DFT results

PET-OMAD-S (machine-learned potential) run on ordered In0.75Ga0.25Te in Pmmm, no. 47, uniaxially strained by -1.6% along [010] finished: volume per atom = 28 A^3/atom
DFT-PBEsol run on Pd8 W1 in I4/mmm, no. 139 finished: volume per atom = 15 A^3/atom
DFT (LDA) run on Al4 Ir1 Ni2 Pt1 in I4mm, no. 107 finished: volume per atom = 13 A^3/atom
r2SCAN+D4 run on As4 C2 O4 Se3 in C2/c, no. 15 finished: volume per atom = 21 A^3/atom
BEEF-vdW run on Pt1 S6 Ti1 V1 in Cm, no. 8, (010)-plane biaxial strain: -3% finished: volume per atom = 20 A^3/atom
PET-OMat-S+D3(BJ) (machine-learned potential) run on Br2 C1 Se4 in Pna2_1, no. 33 finished: volume per atom = 26 A^3/atom [expt.: volume = 26.82 Å³/atom (diffraction)]
r2SCAN+D3(BJ) run on 1T-ZrTe2, uniaxially strained by -0.8% along [1-100] finished: volume per atom = 31 A^3/atom
DFT-r2SCAN run on Al4 As1 Ga3 P6 in R3m, no. 160 finished: volume per atom = 21 A^3/atom
PET-OMat-S (machine-learned potential) run on β-brass (CuZn) finished: volume per atom = 13 A^3/atom [expt.: volume = 12.77 Å³/atom (diffraction)]
rVV10 run on C1 Cl2 La2 in P-3m1, no. 164 finished: volume per atom = 26 A^3/atom
PET-OMAD-S (machine-learned potential) run on O2 Pt1 in Pa-3, no. 205 finished: volume per atom = 10 A^3/atom
DFT-r2SCAN run on Ba1 O9 Sr2 Ti3 in P4/mmm, no. 123, (100)-plane biaxial strain: -0.5% finished: volume per atom = 12 A^3/atom
DFT-HSE06 run on infinite-layer LaNiO2, uniaxially strained by +1.6% along [001] finished: volume per atom = 13 A^3/atom
TM run on C4 Mo1 Ta3 in Pm-3m, no. 221 finished: volume per atom = 11 A^3/atom
DFT-r2SCAN run on Ga2 Ge1 S4 in C2/m, no. 12 finished: volume per atom = 20 A^3/atom
DFT-r2SCAN run on Mo3Pt4Co in Cmm2 finished: volume per atom = 15 A^3/atom